DFT results

Task: estimate the LDA result for CsNaHI [P4mm].
Answer: CBM effective mass 0.45 m_e

Task: estimate the GGA-PBEsol result for monoclinic Tl3AsSe2S [No. 8] (pressurized to 4 GPa).
Answer: mean atomic volume 24.2 Å^3/atom

In the lab, ZnS (wurtzite, P63mc) shows a density of 4 g/cm³ (specific gravity).
Q: What does GGA-PBE give for B1 zinc sulfide?
A: The volumetric mass density is 4.867 g/cm³, the mean nearest-neighbour distance is 2.552 Å, the unit-cell edge length a is 5.104 Å and the d_min(Zn–any atom) is 2.552 Å.

In experiments on GaSe (P63/mmc), the smallest direct gap is 1.97 eV (powder, diffuse reflectance).
Task: estimate the GW (G₀W₀@PBE) result for 2H β-gallium selenide.
Answer: calculated lowest direct bandgap 1.703 eV

Q: What does GGA-PBEsol give for cubic PbSrRu2O6 [No. 225] (at the lattice parameters of BaSrRu2O6)?
A: The net magnetic moment μ is 0.34 Bohr magnetons per atom.

Task: estimate the PET-OMAD-S (machine-learned potential) result for hexagonal TaWMoP3 [No. 187].
Answer: mean atomic volume 14.6 Å^3/atom

Task: estimate the GGA-PBE result for tetragonal BaSrTi2O6 (BST50) [No. 123] ([001] axis strained uniaxially by +0.5%).
Answer: mean transverse strain ε_trans -0.125 %

In experiments on unstrained PtZn (P4/mmm), the volume is 14.40 Å³/atom (diffraction).
Task: estimate the GGA-PBE result for L10 PtZn ((001) biaxial strain, ε = +0.5%).
Answer: mean atomic volume 14.6 Å^3/atom

Q: What does LDA give for orthorhombic TaNbO5 [No. 31] ((001) biaxial strain, ε = -3%)?
A: The calculated energy band gap is 1.86 eV.

Task: estimate the GGA-PBEsol result for orthorhombic B3NP2 [No. 44] (under biaxial strain of +3% in the (100) plane, other dimensions fixed).
Answer: hole effective mass m_h* harmonically averaged over directions 0.292 m_e, strain energy 29.15 meV/atom and mean in-plane normal stress in the tension-positive convention 15.58 GPa

Q: What does GGA-PBEsol give for orthorhombic Mg3ZnS3Se [No. 25] ((001) biaxial strain, ε = -3%)?
A: The d_max from S to its first coordination shell is 2.439 Å and the out-of-plane strain normal to (001) is 4.022 %.

Q: What does MACE-MPA-0 (machine-learned potential) give for monoclinic NaCrO2 (sodium chromite) [No. 12] ((001) biaxial strain, ε = -3%) (remark: doubtful)?
A: The mean atomic volume is 10.4 Å^3/atom.

Task: estimate the SevenNet-l3i5 (machine-learned potential) result for a two-dimensional crystal of InTe (indium monotelluride).
Answer: lowest zone-center optical phonon frequency (negative if imaginary) 22.28 cm^-1

Q: What does GGA-PBEsol give for PdCu2AuSn2 [I4mm]?
A: The heat of formation is -0.22 eV per atom.

Task: estimate the GGA-PBEsol result for cubic CsW2O6 [No. 227] ((001) biaxial strain, ε = -1%).
Answer: mean atomic volume 15.1 Å^3/atom

Task: estimate the SevenNet-0 (machine-learned potential) result for orthorhombic MoFeNi2P2 [No. 38] ((001) biaxial strain, ε = -1%).
Answer: mean atomic volume 11.7 Å^3/atom

Q: What does r²SCAN+rVV10 give for monoclinic Sr2HfRuO6 [No. 12]?
A: The density of states within about 0.2 eV of the Fermi energy is 0.282 states/eV per atom, the electron spin polarization in an energy window around E_F is -100 % and the largest atomic spin magnetic moment is 1.486 μ_B.

Task: estimate the GGA-PBE result for rhombohedral TaWMoN3 [No. 146] ((0001) biaxial strain, ε = -1.5%).
Answer: out-of-plane strain normal to (0001) 0.890 %

Task: estimate the r²SCAN+rVV10 result for tetragonal InAlP2 [No. 115] (+1% strain along [001], no Poisson relaxation).
Answer: strain energy 0.803 meV/atom and uniaxial stress (tension positive) 1.141 GPa

Task: estimate the PW91 result for a sheet of Sb2Se3.
Answer: ionization potential (IP) 5.14 eV

Q: What does r²SCAN give for PbSnSeTe [P4/mmm] (+1.5% uniaxial strain along [100])?
A: The strain energy is 1.161 meV/atom and the uniaxial stress (tension positive) is 0.821 GPa.

Task: estimate the GGA-PBE result for Cd4Mg3SeTe6 [R3m].
Answer: volumetric mass density 4.688 g/cm³, mean nearest-neighbour distance 2.801 Å, unit-cell edge length a 4.612 Å, lattice constant c 78.89 Å and mean distance between the magnesium site and the 4 closest atoms 2.817 Å

Task: estimate the GGA-PBE result for rock-salt potassium fluoride (pressurized to 12 GPa).
Answer: CBM effective mass 0.53 m_e

Q: What does LDA give for tetragonal Mn2AuGa [No. 123]?
A: The density of states within about 0.4 eV of the Fermi energy is 0.671 states/eV per atom and the largest atomic spin magnetic moment is 3.361 μ_B.

Task: estimate the GGA-PBE result for monoclinic AgCd2FeTe4 [No. 8].
Answer: smallest first-neighbour distance of tellurium 2.570 Å and d_max from Te to its first coordination shell 2.878 Å

Q: What does GGA-PBE give for orthorhombic TaVO5 [No. 63] (remark: doubtful)?
A: The heat of formation is -2.39 eV per atom.

Task: estimate the LDA result for gamma-silicon nitride (pressurized to 4 GPa) (remark: doubtful: it includes the strain energy of another functional's geometry).
Answer: enthalpy difference with respect to the I-43d structure -38.54 meV/atom

Task: estimate the HSE result for a two-dimensional crystal of SnGeBi4Te8.
Answer: electron affinity χ 4.18 eV

Task: estimate the rev-vdW-DF2 result for CsGaS2-mC16 [C2/c] (-1% uniaxial strain along [010]).
Answer: calculated lowest direct bandgap 2.845 eV

Q: What does LDA give for trigonal CrMnSe2 [No. 164] (remark: not the ground state)?
A: The electron spin polarization in an energy window around E_F is -10.91 %.

Q: What does LDA give for cubic Mg3ZnO4 [No. 221] (pressurized to 15 GPa)?
A: The lowest zone-center optical phonon frequency (negative if imaginary) is 198.5 cm^-1 and the direction-averaged optical dielectric constant is 3.589.

Q: What does WC give for rock-salt praseodymium phosphide?
A: The net magnetic moment μ is 0.97 Bohr magnetons per atom.